{"formula": "Ti3O", "sg": "R32", "xc": "MS-PBEl", "calculated band gap [eV]": 0.00}
{"formula": "BaMgSbH", "sg": "P4/nmm", "xc": "r²SCAN", "calculated band gap [eV]": 1.26}
{"formula": "Si8H19AlCl2N2", "sg": "P21", "xc": "DD-RSH-CAM+SOC", "calculated band gap [eV]": 6.20}
{"formula": "TaW3S4Se4", "sg": "Imm2", "case": "-0.8% isotropic strain within the (010) plane", "xc": "HISS", "calculated band gap [eV]": 0.00}
{"formula": "Ti4AlN4", "sg": "I4/m", "xc": "PBEsol+DMFT", "calculated band gap [eV]": 0.00}
{"formula": "MgCu2GeSe4", "sg": "I-4", "case": "on the lattice of MgCu2SnSe4", "xc": "HSE", "calculated band gap [eV]": 1.10}
{"formula": "Nb4Ga3", "sg": "P6/mmm", "case": "+0.5% [1-100] uniaxial strain", "xc": "SG4", "calculated band gap [eV]": 0.00}
{"formula": "Ge2H2Cl4", "sg": "P21/c", "xc": "DFT-LDA", "calculated band gap [eV]": 3.81}
{"formula": "FePt6Zn", "sg": "P4/mmm", "xc": "PBEsol+DMFT", "calculated band gap [eV]": 0.00}
{"formula": "Li2CdSiS2Se2", "sg": "Pm", "xc": "HSE", "calculated band gap [eV]": 3.02}
{"formula": "Au5Li", "sg": "P-62m", "xc": "HSEsol", "calculated band gap [eV]": 0.00}
{"formula": "Tl2PBi", "sg": "I-42d", "xc": "r²SCAN", "calculated band gap [eV]": 0.00}
{"formula": "Zr2Si", "sg": "I4/mcm", "case": "+1.5% [001] uniaxial strain", "xc": "GGA-PBEsol", "calculated band gap [eV]": 0.00, "experimental value": "unstrained Zr2Si (tetragonal, I4/mcm): band gap 0 eV (metallic, no gap)"}
{"formula": "CoPd3", "sg": "P4/nmm", "xc": "HSE", "calculated band gap [eV]": 0.00}
{"formula": "FeB", "sg": "Cmcm", "xc": "DFT-LDA", "calculated band gap [eV]": 0.00, "experimental value": "FeB (Pnma): band gap 0 eV (a metal, no gap)"}
{"formula": "Pb2AlNbO6", "sg": "Fm-3m", "xc": "DD-RSH-CAM", "calculated band gap [eV]": 4.55}
{"formula": "ordered HfS0.2Se0.8Te", "sg": "P3m1", "xc": "DFT-LDA", "calculated band gap [eV]": 0.00}
{"formula": "ordered Hf0.5Zr0.5SSe", "sg": "C2/m", "xc": "optB88-vdW", "calculated band gap [eV]": 0.42}
{"formula": "Pb3Cd2S5", "sg": "I4/mmm", "case": "-1.5% isotropic strain within the (100) plane", "xc": "HSE", "calculated band gap [eV]": 0.95}
{"formula": "Ti2NbTe4", "sg": "C2/m", "case": "+1.5% biaxial strain in the (001) plane", "xc": "PBEsol+DMFT", "calculated band gap [eV]": 0.00}
{"formula": "La4Al2O", "sg": "I4/mmm", "xc": "DFT-LDA", "calculated band gap [eV]": 0.00}
{"formula": "Ca2H3Br", "sg": "P-3m1", "case": "uniaxial ε_[0001] = +1.6%, ε⊥ = 0", "xc": "GGA-PBEsol", "calculated band gap [eV]": 1.32}
{"formula": "SrCdYTaO6", "sg": "F-43m", "case": "fixed SrMgYTaO6 cell", "xc": "PBEsol+U", "calculated band gap [eV]": 1.46}
{"formula": "C20H20S2", "sg": "P-1", "case": "P = 2 GPa", "xc": "evGW0@r2SCAN", "calculated band gap [eV]": 4.41}
{"formula": "CmO2", "sg": "Fm-3m", "xc": "HSE03", "remark": "doubtful", "calculated band gap [eV]": 0.00}
{"formula": "BeCdPb2As4", "sg": "I-4", "xc": "GGA-PBEsol", "calculated band gap [eV]": 0.00}
{"formula": "cubic perovskite LaScO3", "sg": "Pm-3m", "xc": "WC", "calculated band gap [eV]": 2.77, "experimental value": "LaScO3 (Pnma): band gap 6.0 eV (onset of optical conductivity)"}
{"formula": "FePtGa2", "sg": "P4/mmm", "xc": "r²SCAN", "remark": "doubtful: it relaxed to a cell whose proportions differ from the given one's by over 8%", "calculated band gap [eV]": 0.00}
{"formula": "C12H12Cl4CuN2", "sg": "P-1", "xc": "HSE06+D3(BJ)", "calculated band gap [eV]": 2.28}
{"formula": "chalcopyrite MgSiAs2", "sg": "I-42d", "case": "-3% biaxial strain in the (100) plane", "xc": "r2SCAN0", "calculated band gap [eV]": 2.45, "experimental value": "unstrained MgSiAs2 (I-42d): optical gap 1.83 eV (at an unstated temperature)"}
{"formula": "Sr4Ti3O10", "sg": "I4/mmm", "case": "+1.5% shear strain between [110] and [001]", "xc": "HSE", "calculated band gap [eV]": 3.31, "experimental value": "Sr4Ti3O10 (I4/mmm): band gap 3.39 eV (film, 49.3 nm, in the basal plane, ellipsometry and reflectivity)"}
{"formula": "TiW2Al6", "sg": "C222", "case": "P = 12 GPa", "xc": "HSE", "calculated band gap [eV]": 0.00}